First-principles data

According to DFT (LDA), WHfS3Te in P3m1 (at 0.5 GPa) has a theoretical band gap Eg of 0.00 eV. At the DFT (LDA) level, SnHf3Se8 in P-4 (remark: doubtful: it relaxed to a cell whose proportions differ from the given one's by over 8%) shows a theoretical band gap Eg of 0.81 eV. According to B3LYP, Li4AgBr5 in I4/mmm (at 2 GPa) has a theoretical band gap Eg of 3.38 eV. At the PBE+D3(BJ) level, Al2B4N3P3 in Cm (-2% biaxial strain in the (001) plane) shows a theoretical band gap Eg of 0.00 eV. At the DFT (LDA) level, HfWO4 in P21/c (+1% uniaxial strain along [010], other dimensions held) shows a theoretical band gap Eg of 0.00 eV. According to GW (G0W0@PBE), cubic perovskite potassium zinc fluoride in Pm-3m has a theoretical band gap Eg of 7.03 eV. At the DFT-PBE level, Ag2InSn in Cmmm (-1% biaxial strain in the (010) plane) shows a theoretical band gap Eg of 0.00 eV. At the DFT-PBE level, SnC3 in P-4m2 (+1.6% uniaxial strain along [001], other dimensions held) (remark: doubtful: the gap is so narrow that the bands may be crossed or inverted) shows a theoretical band gap Eg of 0.06 eV. According to DFT (r2SCAN), PtMn in R-3m (remark: not the ground state) has a theoretical band gap Eg of 0.00 eV. In the lab, PtMn (P4/mmm) shows a band gap of 0 eV (metallic, no gap). According to DFT (r2SCAN), Sn2Si3C4Ge in Cm has a theoretical band gap Eg of 0.00 eV. According to AM05, Zr5CuSb3 in P63/mcm has a theoretical band gap Eg of 0.00 eV. According to HSE03, an isolated sheet of TiMoSe2Te2 has a theoretical band gap Eg of 0.00 eV. At the r2SCAN+D3(BJ) level, Al3PSb2 in Imm2 (on the lattice of Ga3PSb2) shows a theoretical band gap Eg of 1.07 eV. At the HSE06@PBE level, α-PbO2-type germania shows a theoretical band gap Eg of 3.13 eV. Measurements on GeO2 (rutile, P42/mnm) find a band gap of 4.68 eV. At the GLLB-SC level, zinc metastannate (ZnSnO3) in Pnma shows a theoretical band gap Eg of 3.14 eV. When ZnSnO3 (R-3) is measured, the optical gap is 3.7 eV (at an unstated temperature, by optical absorption). According to PBE0, Lu2ScAlO6 in P4/mmm has a theoretical band gap Eg of 4.84 eV. According to rSCAN, PbBi in P-6m2 has a theoretical band gap Eg of 0.00 eV. At the DFT-PBEsol level, rhombohedral double perovskite Ba2BiTaO6 shows a theoretical band gap Eg of 2.51 eV. Experiment gives Ba2BiTaO6 (R-3) a band gap of 3.2 eV (film, 40 nm, optical absorption). At the DFT (LDA) level, GeSi3O8 in C2 (+2.4% biaxial strain in the (001) plane, other dimensions held) shows a theoretical band gap Eg of 4.68 eV. According to optB86b-vdW, an isolated sheet of CaSnSe2Te has a theoretical band gap Eg of 0.00 eV. According to HSE06@PBE, LaYAl2O6 in P-3m1 has a theoretical band gap Eg of 5.19 eV. According to PBE+D3(BJ), W3MoS4Se4 in Pm (+1.5% uniaxial strain along [010]) has a theoretical band gap Eg of 0.72 eV. At the HSE06@PBE level, CdZnGa4O8 in F-43m shows a theoretical band gap Eg of 3.60 eV. At the DFT-PBEsol level, Li2SnN2 in P-3m1 (+3.38% shear strain between [0001] and [1-100]) shows a theoretical band gap Eg of 2.03 eV.